Crystal; Space group; System; Method; Remark; Result; experiment
(010)-oriented ordered Ge₀.₇₅Sn₀.₂₅ surface; P2₁/m; 6.2 Å film, hydrogen-capped; DFT-PBEsol; -; "nucleus-to-nucleus film thickness excluding hydrogen atoms 4.451 Å; smallest separation between two non-hydrogen atoms 2.440 Å"; -
WHf3Se8; Pmm2; Bi substituting for Se (site 4 of 4), 1 in 16; rev-vdW-DF2; -; density of states N(E) averaged over approximately EF ± 0.4 eV 0.506 states/eV per atom; -
CsKSnCl6; F-43m; -; DFT-PBE; without LO-TO splitting; highest optical phonon frequency at Γ 286 cm-1; -
(100)-oriented D022 tantalum trialuminide surface; -; 7.7 Å film; DFT-PBEsol; -; surface formation energy 2.18 J/m²; -
Si4GeC3; P-43m; neutral Si-on-Ge antisite, 32-atom cell; DFT (LDA); -; density of states N(E) averaged over approximately EF ± 0.4 eV 0.091 states/eV per atom; -
(112̄0)-oriented CuPt-ordered InAs₀.₅Sb₀.₅ surface; R3m; 6.7 Å film; WC; -; calculated band-gap energy 0.29 eV; InAs0.5Sb0.5 (alloy, zinc blende, F-43m): band gap = 0.11 eV (film, 5 K, magneto-infrared transmission)
TaNiAl₂ intermetallic; I4̄m2; (100) slab, 3.7 Å film; DFT (LDA); -; surface formation energy 1.95 J/m²; -
antifluorite Rb2Te; Fm-3m; Se substituting for Te, 1 in 8; PBE0@PBE; -; "calculated width of the largest electronic gap close to EF 3.329 eV; calculated electronic gap between occupied and empty levels 3.329 eV"; undoped Rb2Te (phase not stated): band gap = 3.3 eV
PbTiCl₃I₃; P3; -; DFT-PBE; -; mh* (harmonic average over directions) 1.496 m0; -
PdAg₃ intermetallic; P6̄m2; (112̄0) slab, 7.1 Å film; DFT-PBEsol; -; "average distance from each atom to its closest neighbor 2.727 Å; slab thickness d between the centres of the outermost atoms 5.598 Å; closest atom–atom distance 2.607 Å"; -
ordered LiTa₀.₅Nb₀.₅O₃; R3; neutral antisite Li on the Ta sublattice, 40-atom cell; DFT-r2SCAN; -; "total magnetic moment per cell 4 Bohr magnetons; largest local spin magnetic moment μ_spin 0.874 Bohr magnetons"; -
(100)-oriented ordered Zr₀.₅Ti₀.₅O₂ surface; Pmn2₁; 3.9 Å film; optB88-vdW; doubtful: it includes the strain energy of another functional's geometry; surface formation energy 0.53 J/m²; -
Fe2NiO3; -; (001) film, about 13 Å thick; DFT-PBEsol; -; magnetic moment per atom 1.65 μ_B/atom; -
indium gallium aluminum phosphide (InGaAlP₃); P3m1; (112̄0) slab, 5.9 Å film; DFT-PBE; doubtful: it includes the strain energy of another functional's geometry; surface formation energy 0.77 J/m²; -
PbSnSTe; R3m; neutral antisite Sn on the S sublattice, 28-atom cell, from the pure elements; DFT-PBEsol; doubtful; formation enthalpy 1.66 eV; -
wolframite-type scandium tantalate; P2/c; -; DFT-PBE; -; "unit-cell edge length a 4.832 Å; unit-cell edge length b 5.748 Å; c 5.153 Å; calculated density 6.728 g cm⁻³; average distance from each atom to its closest neighbor 1.971 Å; β (conventional cell) 91.37 degrees"; -